Computed values

ScPtSi (Pnma)
functional: r2SCAN meta-GGA
average linear thermal expansion coefficient at 1000 K: 9.6 ×10⁻⁶ K⁻¹
average linear thermal expansion coefficient at 1300 K: 9.7 ×10⁻⁶ K⁻¹

rhombohedral Lu₆IrO₁₂ (R3̄)
functional: r2SCAN meta-GGA
average linear thermal expansion coefficient at 1000 K: 9.3 ×10⁻⁶ K⁻¹
average linear thermal expansion coefficient at 1300 K: 9.4 ×10⁻⁶ K⁻¹

4H-Ge
functional: r2SCAN meta-GGA
average linear thermal expansion coefficient at 1000 K: 7.3 ×10⁻⁶ K⁻¹
average linear thermal expansion coefficient at 1300 K: 7.4 ×10⁻⁶ K⁻¹

MgGeO₃ ilmenite
functional: r2SCAN meta-GGA
average linear thermal expansion coefficient at 1000 K: 10.0 ×10⁻⁶ K⁻¹
average linear thermal expansion coefficient at 1300 K: 10.1 ×10⁻⁶ K⁻¹

TaB (Cmcm)
functional: r2SCAN meta-GGA
average linear thermal expansion coefficient at 1000 K: 6.4 ×10⁻⁶ K⁻¹
average linear thermal expansion coefficient at 1300 K: 6.5 ×10⁻⁶ K⁻¹

C49 TiSi₂ (Cmcm)
functional: r2SCAN meta-GGA
average linear thermal expansion coefficient at 100 K: 3.5 ×10⁻⁶ K⁻¹
average linear thermal expansion coefficient at 200 K: 7.8 ×10⁻⁶ K⁻¹
average linear thermal expansion coefficient at room temperature: 9.5 ×10⁻⁶ K⁻¹
average linear thermal expansion coefficient at 400 K: 10.2 ×10⁻⁶ K⁻¹
average linear thermal expansion coefficient at 500 K: 10.5 ×10⁻⁶ K⁻¹
average linear thermal expansion coefficient at 700 K: 10.9 ×10⁻⁶ K⁻¹
observed: TiSi2 (Cmcm): linear thermal expansion coefficient 10.9 10⁻⁶/K (film, 295 to 648 K, in situ substrate curvature on heating)

orthorhombic NdIr₂B₂ (Fddd)
functional: r2SCAN meta-GGA
average linear thermal expansion coefficient at 1000 K: 7.0 ×10⁻⁶ K⁻¹
average linear thermal expansion coefficient at 1300 K: 7.1 ×10⁻⁶ K⁻¹

Nb₂SnC MAX phase
functional: r2SCAN meta-GGA
average linear thermal expansion coefficient at 1000 K: 8.6 ×10⁻⁶ K⁻¹
average linear thermal expansion coefficient at 1300 K: 8.6 ×10⁻⁶ K⁻¹

cubic Ru₂TiSi (Fm3̄m)
functional: r2SCAN meta-GGA
average linear thermal expansion coefficient at 100 K: 2.9 ×10⁻⁶ K⁻¹
average linear thermal expansion coefficient at 200 K: 5.6 ×10⁻⁶ K⁻¹
average linear thermal expansion coefficient at room temperature: 6.5 ×10⁻⁶ K⁻¹
average linear thermal expansion coefficient at 400 K: 6.9 ×10⁻⁶ K⁻¹
average linear thermal expansion coefficient at 500 K: 7.0 ×10⁻⁶ K⁻¹
average linear thermal expansion coefficient at 700 K: 7.2 ×10⁻⁶ K⁻¹

tetragonal Fe₅B₃ (I4/mcm)
functional: r2SCAN meta-GGA
average linear thermal expansion coefficient at 1000 K: 9.2 ×10⁻⁶ K⁻¹
average linear thermal expansion coefficient at 1300 K: 9.2 ×10⁻⁶ K⁻¹

chalcopyrite CdSnP₂ (I4̄2d)
functional: r2SCAN+rVV10
average linear thermal expansion coefficient at 100 K: 1.0 ×10⁻⁶ K⁻¹
average linear thermal expansion coefficient at 200 K: 3.7 ×10⁻⁶ K⁻¹
average linear thermal expansion coefficient at room temperature: 4.6 ×10⁻⁶ K⁻¹
average linear thermal expansion coefficient at 400 K: 5.0 ×10⁻⁶ K⁻¹
average linear thermal expansion coefficient at 500 K: 5.2 ×10⁻⁶ K⁻¹
average linear thermal expansion coefficient at 700 K: 5.4 ×10⁻⁶ K⁻¹

LiBC (P63/mmc)
functional: r2SCAN meta-GGA
average linear thermal expansion coefficient at 100 K: 2.1 ×10⁻⁶ K⁻¹
average linear thermal expansion coefficient at 200 K: 6.7 ×10⁻⁶ K⁻¹
average linear thermal expansion coefficient at room temperature: 9.4 ×10⁻⁶ K⁻¹
average linear thermal expansion coefficient at 400 K: 11.0 ×10⁻⁶ K⁻¹
average linear thermal expansion coefficient at 500 K: 12.0 ×10⁻⁶ K⁻¹
average linear thermal expansion coefficient at 700 K: 13.1 ×10⁻⁶ K⁻¹

rhombohedral Ba₃Lu₄O₉ (R3)
functional: r2SCAN meta-GGA
average linear thermal expansion coefficient at 1000 K: 10.4 ×10⁻⁶ K⁻¹
average linear thermal expansion coefficient at 1300 K: 10.5 ×10⁻⁶ K⁻¹

cubic ordered GaSb₀.₂₅As₀.₇₅ (P4̄3m)
functional: r2SCAN+rVV10
average linear thermal expansion coefficient at 1000 K: 7.1 ×10⁻⁶ K⁻¹
average linear thermal expansion coefficient at 1300 K: 7.1 ×10⁻⁶ K⁻¹

L12 FeNi₃ (Pm3̄m)
functional: r2SCAN meta-GGA
average linear thermal expansion coefficient at 1000 K: 11.3 ×10⁻⁶ K⁻¹
average linear thermal expansion coefficient at 1300 K: 11.3 ×10⁻⁶ K⁻¹

rhombohedral LaGaO3 (R-3c)
functional: r2SCAN meta-GGA
average linear thermal expansion coefficient at 1000 K: 11.2 ×10⁻⁶ K⁻¹

ZrO2 (P42/nmc)
functional: r2SCAN meta-GGA
average linear thermal expansion coefficient at 100 K: 5.7 ×10⁻⁶ K⁻¹
average linear thermal expansion coefficient at 200 K: 9.2 ×10⁻⁶ K⁻¹
average linear thermal expansion coefficient at room temperature: 10.7 ×10⁻⁶ K⁻¹
average linear thermal expansion coefficient at 400 K: 11.4 ×10⁻⁶ K⁻¹
average linear thermal expansion coefficient at 500 K: 11.8 ×10⁻⁶ K⁻¹
average linear thermal expansion coefficient at 700 K: 12.2 ×10⁻⁶ K⁻¹
observed: linear thermal expansion coefficient 10 10⁻⁶/K (tetragonal, ceramic, yttria-stabilised (Y-TZP))

MnPtF6 (R-3)
functional: r2SCAN+U
average linear thermal expansion coefficient at 100 K: 9.0 ×10⁻⁶ K⁻¹
average linear thermal expansion coefficient at 200 K: 15.8 ×10⁻⁶ K⁻¹
average linear thermal expansion coefficient at room temperature: 18.4 ×10⁻⁶ K⁻¹
average linear thermal expansion coefficient at 400 K: 19.6 ×10⁻⁶ K⁻¹
average linear thermal expansion coefficient at 500 K: 20.0 ×10⁻⁶ K⁻¹

La2SnO2S3 (Pnma)
functional: r2SCAN meta-GGA
average linear thermal expansion coefficient at 100 K: 9.1 ×10⁻⁶ K⁻¹
average linear thermal expansion coefficient at 200 K: 12.1 ×10⁻⁶ K⁻¹
average linear thermal expansion coefficient at room temperature: 13.1 ×10⁻⁶ K⁻¹
average linear thermal expansion coefficient at 400 K: 13.6 ×10⁻⁶ K⁻¹
average linear thermal expansion coefficient at 500 K: 13.8 ×10⁻⁶ K⁻¹
average linear thermal expansion coefficient at 700 K: 14.0 ×10⁻⁶ K⁻¹

2H β-GaSe
functional: r2SCAN+rVV10
average linear thermal expansion coefficient at 1000 K: 10.2 ×10⁻⁶ K⁻¹
average linear thermal expansion coefficient at 1300 K: 10.2 ×10⁻⁶ K⁻¹

theta-TaN (P6̄m2)
functional: r2SCAN meta-GGA
average linear thermal expansion coefficient at 100 K: 1.5 ×10⁻⁶ K⁻¹
average linear thermal expansion coefficient at 200 K: 3.2 ×10⁻⁶ K⁻¹
average linear thermal expansion coefficient at room temperature: 4.2 ×10⁻⁶ K⁻¹
average linear thermal expansion coefficient at 400 K: 4.8 ×10⁻⁶ K⁻¹
average linear thermal expansion coefficient at 500 K: 5.1 ×10⁻⁶ K⁻¹
average linear thermal expansion coefficient at 700 K: 5.4 ×10⁻⁶ K⁻¹
observed: TaN (hcp): linear thermal expansion coefficient 3.6 10⁻⁶/K

2H-MoTe₂
functional: r2SCAN+rVV10
average linear thermal expansion coefficient at 1000 K: 8.8 ×10⁻⁶ K⁻¹
average linear thermal expansion coefficient at 1300 K: 8.8 ×10⁻⁶ K⁻¹

hexagonal Al₅C₃N (P6₃mc)
functional: r2SCAN meta-GGA
average linear thermal expansion coefficient at 200 K: 3.3 ×10⁻⁶ K⁻¹
average linear thermal expansion coefficient at room temperature: 5.1 ×10⁻⁶ K⁻¹
average linear thermal expansion coefficient at 400 K: 6.1 ×10⁻⁶ K⁻¹
average linear thermal expansion coefficient at 500 K: 6.7 ×10⁻⁶ K⁻¹
average linear thermal expansion coefficient at 700 K: 7.3 ×10⁻⁶ K⁻¹
average linear thermal expansion coefficient at 1000 K: 7.7 ×10⁻⁶ K⁻¹

Th2S3-type Ti₂O₃
functional: r2SCAN+U
average linear thermal expansion coefficient at 100 K: 2.7 ×10⁻⁶ K⁻¹
average linear thermal expansion coefficient at 200 K: 7.3 ×10⁻⁶ K⁻¹
average linear thermal expansion coefficient at room temperature: 9.6 ×10⁻⁶ K⁻¹
average linear thermal expansion coefficient at 400 K: 10.7 ×10⁻⁶ K⁻¹
average linear thermal expansion coefficient at 500 K: 11.3 ×10⁻⁶ K⁻¹
average linear thermal expansion coefficient at 700 K: 11.9 ×10⁻⁶ K⁻¹
observed: Ti2O3 (R-3c): linear thermal expansion coefficient 26 10⁻⁶/K (along c, 283 to 333 K)

orthorhombic Mg₂GeO₄ (Pnma)
functional: r2SCAN meta-GGA
average linear thermal expansion coefficient at 1000 K: 12.4 ×10⁻⁶ K⁻¹

tetragonal NbAs (I4₁md)
functional: r2SCAN meta-GGA
average linear thermal expansion coefficient at 100 K: 3.5 ×10⁻⁶ K⁻¹
average linear thermal expansion coefficient at 200 K: 5.8 ×10⁻⁶ K⁻¹
average linear thermal expansion coefficient at room temperature: 6.5 ×10⁻⁶ K⁻¹
average linear thermal expansion coefficient at 400 K: 6.8 ×10⁻⁶ K⁻¹
average linear thermal expansion coefficient at 500 K: 6.9 ×10⁻⁶ K⁻¹
average linear thermal expansion coefficient at 700 K: 7.1 ×10⁻⁶ K⁻¹

cubic Co₂MnGe (Fm3̄m)
functional: r2SCAN meta-GGA
average linear thermal expansion coefficient at 1000 K: 11.0 ×10⁻⁶ K⁻¹
average linear thermal expansion coefficient at 1300 K: 11.2 ×10⁻⁶ K⁻¹

rhombohedral Sr₃NiPtO₆ (R3̄c)
functional: r2SCAN+U
average linear thermal expansion coefficient at 100 K: 7.0 ×10⁻⁶ K⁻¹
average linear thermal expansion coefficient at 200 K: 11.0 ×10⁻⁶ K⁻¹
average linear thermal expansion coefficient at room temperature: 12.5 ×10⁻⁶ K⁻¹
average linear thermal expansion coefficient at 400 K: 13.2 ×10⁻⁶ K⁻¹
average linear thermal expansion coefficient at 500 K: 13.5 ×10⁻⁶ K⁻¹
average linear thermal expansion coefficient at 700 K: 13.9 ×10⁻⁶ K⁻¹

tetragonal Zr₂Cu (I4/mmm)
functional: r2SCAN meta-GGA
average linear thermal expansion coefficient at 100 K: 6.5 ×10⁻⁶ K⁻¹
average linear thermal expansion coefficient at 200 K: 8.3 ×10⁻⁶ K⁻¹
average linear thermal expansion coefficient at room temperature: 8.8 ×10⁻⁶ K⁻¹
average linear thermal expansion coefficient at 400 K: 9.0 ×10⁻⁶ K⁻¹
average linear thermal expansion coefficient at 500 K: 9.1 ×10⁻⁶ K⁻¹
average linear thermal expansion coefficient at 700 K: 9.2 ×10⁻⁶ K⁻¹

X2 phase Y₂SiO₅
functional: r2SCAN meta-GGA
average linear thermal expansion coefficient at 200 K: 4.3 ×10⁻⁶ K⁻¹
average linear thermal expansion coefficient at room temperature: 5.5 ×10⁻⁶ K⁻¹
average linear thermal expansion coefficient at 400 K: 6.1 ×10⁻⁶ K⁻¹
average linear thermal expansion coefficient at 500 K: 6.5 ×10⁻⁶ K⁻¹
average linear thermal expansion coefficient at 700 K: 6.9 ×10⁻⁶ K⁻¹
average linear thermal expansion coefficient at 1000 K: 7.2 ×10⁻⁶ K⁻¹
observed: linear thermal expansion coefficient 8 10⁻⁶/K (approximate value)

cubic Ti₃TaC₄ (Pm3̄m)
functional: r2SCAN meta-GGA
average linear thermal expansion coefficient at 100 K: 1.8 ×10⁻⁶ K⁻¹
average linear thermal expansion coefficient at 200 K: 4.2 ×10⁻⁶ K⁻¹
average linear thermal expansion coefficient at room temperature: 5.6 ×10⁻⁶ K⁻¹
average linear thermal expansion coefficient at 400 K: 6.4 ×10⁻⁶ K⁻¹
average linear thermal expansion coefficient at 500 K: 6.8 ×10⁻⁶ K⁻¹
average linear thermal expansion coefficient at 700 K: 7.2 ×10⁻⁶ K⁻¹

Bi2Al4O9 (Pbam)
functional: r2SCAN meta-GGA
average linear thermal expansion coefficient at 1000 K: 6.8 ×10⁻⁶ K⁻¹
average linear thermal expansion coefficient at 1300 K: 6.9 ×10⁻⁶ K⁻¹